Simulation summary

Formula & Symmetry & Theory & Volume [Å^3/atom] & measured \\
\hline
osmium(VIII) oxide (OsO$_4$) & C2/c, no. 15 & GGA-PBEsol & 18.1 & OsO4 (C2): volume = 16.43 Å³/atom (diffraction) \\
Li3N & P6/mmm & r2SCANh & 10.8 & volume = 11.36 Å³/atom (diffraction) \\